compound, symmetry, method, result, expt.
Ta5VSn2, P-4m2, DFT-r2SCAN, Ta-5d N(EF) per eV per Ta atom 0.96; V-3d N(EF) per eV per V atom 1.46; Sn-5s N(EF) per eV per Sn atom 0.014; Sn-5p N(EF) per eV per Sn atom 0.15, -
Mn2Ta2O7, C2/m, DFT-HSE06, highest Mn on-site moment magnitude within atom-centered spheres 4.19 Bohr magnetons, -
K4CdAs2, R-3m, r²SCAN+rVV10, cell volume per atom 37.6 Å³/atom, volume 38.42 Å³/atom (diffraction)
TlSb(SO4)2, "P-3, no. 147", r²SCAN shifted to the HSE06 gap, n(0) 1.83; high-frequency dielectric constant ε∞ 3.35; refractive index at 589 nm 1.87; long-wavelength refractive-index anisotropy 0.031; birefringence at 589 nm 0.030; constringence 30, -
K2PaUS6, "P4/mmm, no. 123", r²SCAN+rVV10, E above hull 22 meV atom⁻¹; crystal binding energy relative to isolated atoms 4.99 eV atom⁻¹; D_calc 4.38 g/cm^3; formation energy E_f calculated with spin–orbit coupling (SOC) -1.690 eV atom⁻¹, -
Cs4SrF6, "R-3c, no. 167", DFT-HSE06, calculated bandgap energy 7.56 eV, -
K3Tl3PtO8, "R-3m, no. 166", DFT-r2SCAN, "m* of holes parallel to the (001) plane 1.5 mₑ; m*h,∥c 7.6 mₑ", -
ZnGa2Al3, "P-1, no. 2", DFT-r2SCAN, single-crystal elastic constant C45 -0.1 GPa; single-crystal elastic constant C46 1.8 GPa; single-crystal elastic constant C56 0.5 GPa, -
C18H26MgN8O10S2, "P-1, no. 2", r²SCAN+rVV10, ⟨q_Bader⟩(Mg) 1.78 e; ⟨q_Bader⟩(C) 0.30 e; ⟨q_Bader⟩(O) -1.30 e; ⟨q_Bader⟩(N) -0.45 e; ⟨q_Bader⟩(H) 0.34 e; ⟨q_Bader⟩(S) 0.32 e, -
Cs2US2F2, "C2/m, no. 12", r²SCAN+rVV10, average Bader volume per Cs atom 36.2 Å3; average Bader volume per U atom 19.0 Å3; average Bader volume per S atom 35.5 Å3; average Bader volume per F atom 16.1 Å3, -
BiKrF7, "P2_1/c, no. 14", r²SCAN+rVV10, ⟨q_Bader⟩(Bi) 3.00 e; ⟨q_Bader⟩(Kr) 1.05 e; ⟨q_Bader⟩(F) -0.58 e, -
Hf4AuInC2, "P-6m2, no. 187", DFT-r2SCAN, average Bader volume per Hf atom 13.6 Å3; average Bader volume per Au atom 25.8 Å3; average Bader volume per In atom 27.4 Å3; average Bader volume per C atom 14.1 Å3, -